Computed values

Experimentally, Cu (Fm-3m) has a volume of 11.58 Å³/atom (diffraction). DFT-PBEsol predicts that Cu (copper) has a volume of 11.3 Å³ per atom. PBE+D3(BJ) predicts that orthorhombic ordered Sn$_{0.5}$Ge$_{0.25}$Si$_{0.25}$O$_{2}$ [#35] (uniaxial [001] strain of -4.5%) has a calculated smallest direct gap of 1.445 eV. DFT-r2SCAN predicts that cubic InS (indium monosulfide) [#225] has a bulk modulus of 66 GPa. DFT (LDA) gives AuLaCaSi3 [No. 38] (biaxial ε_∥ = -2.25%, (001) plane) (remark: doubtful) an energy relative to the unstrained cell of 9.842 meV/atom. GW (G0W0 from PBEsol) gives rhombohedral ordered In$_{0.5}$GaAl$_{0.5}$O$_{3}$ [#146] a calculated band gap of 4.44 eV. Experiment gives unstrained SnO2 (P42/mnm) a volume of 11.91 Å³/atom (diffraction). PET-MAD-S 1.6+D3(BJ) (machine-learned potential) predicts that rutile tin dioxide [#136] ((110) biaxial strain, ε = +1.5%) has a volume of 12.3 Å³ per atom. GW (G0W0 from LDA) gives tetragonal ordered RbBr$_{0.5}$Cl$_{0.5}$ [#123] a calculated smallest direct gap of 6.826 eV. r2SCAN+D3(BJ) gives rhombohedral Cd$_{2}$AsI [#160] a formation energy of -0.39 eV per atom. DFT-PBE gives rhombohedral Sc$_{3}$LuO$_{6}$ [#146] a calculated smallest direct gap of 4.468 eV. non-SCC DFTB (tight binding) predicts that trigonal C$_{2}$Si [#156] has a volume of 9.2 Å³ per atom. DFT-r2SCAN gives hcp silver [#194] (remark: without LO-TO splitting) a highest zone-center phonon frequency of 167 cm⁻¹. DFT-PBEsol gives tetragonal ordered KAgSe$_{0.5}$Te$_{0.5}$ [#99] ((001) biaxial strain, ε = -1%) (remark: without LO-TO splitting) a highest zone-center phonon frequency of 147 cm⁻¹. vdW-DF-cx predicts that trigonal GeSc$_{4}$Te$_{7}$ [#164] (+1.6% equibiaxial strain in (0001), other strain components zero) has a mean electron effective mass of 0.70 electron masses. SevenNet-0 (machine-learned potential) gives trigonal ordered Cd$_{0.25}$Hg$_{0.25}$Zn$_{0.5}$S [#156] ((0001) biaxial strain, ε = +1.2%) (remark: without LO-TO splitting) a highest zone-center phonon frequency of 294 cm⁻¹. MACE-MPA-0 (machine-learned potential) predicts that tetragonal CdSnO$_{2}$ [#107] has an energy relative to the Cm order with 100% unlike pairs of 41.02 meV/atom. PBE0@PBE predicts that a 2D form of BiSb$_{5}$Se$_{9}$ has an ionization potential of 6.11 eV. PET-OMat-S (machine-learned potential) gives tetragonal Al$_{3}$AsSb$_{2}$ [#115] (uniaxial [001] strain of +0.75%) a volume of 28.0 Å³ per atom. TPSS predicts that monoclinic GeSn$_{2}$N$_{4}$ [#11] (uniaxial [001] strain of +3%) has a calculated smallest direct gap of 0.505 eV. DFT-r2SCAN predicts that NiH [Fm-3m] has a mean Fermi velocity of 4.474 10⁵ m/s. MACE-MPA-0 (machine-learned potential) gives tetragonal ordered AlAs$_{0.5}$P$_{0.5}$ [#115] a volume of 21.9 Å³ per atom. WC predicts that a sheet of CdSeMoO6 has an electron affinity of 5.41 eV. HSE03 predicts that trigonal K$_{2}$IrF$_{6}$ (potassium hexafluoroiridate(IV)) [#164] has a calculated band gap of 1.60 eV. DFT-PBE gives tetragonal MoCaSr$_{2}$O$_{6}$ [#87] a mean electron effective mass of 0.99 electron masses. Experimentally, MoSe1.5Te0.5 (alloy, P63/mmc) has an optical gap of 1.42 eV (1 layer, photoluminescence peak). HSE06@PBE gives trigonal ordered MoSe$_{1.5}$Te$_{0.5}$ [#156] a calculated band gap of 1.01 eV.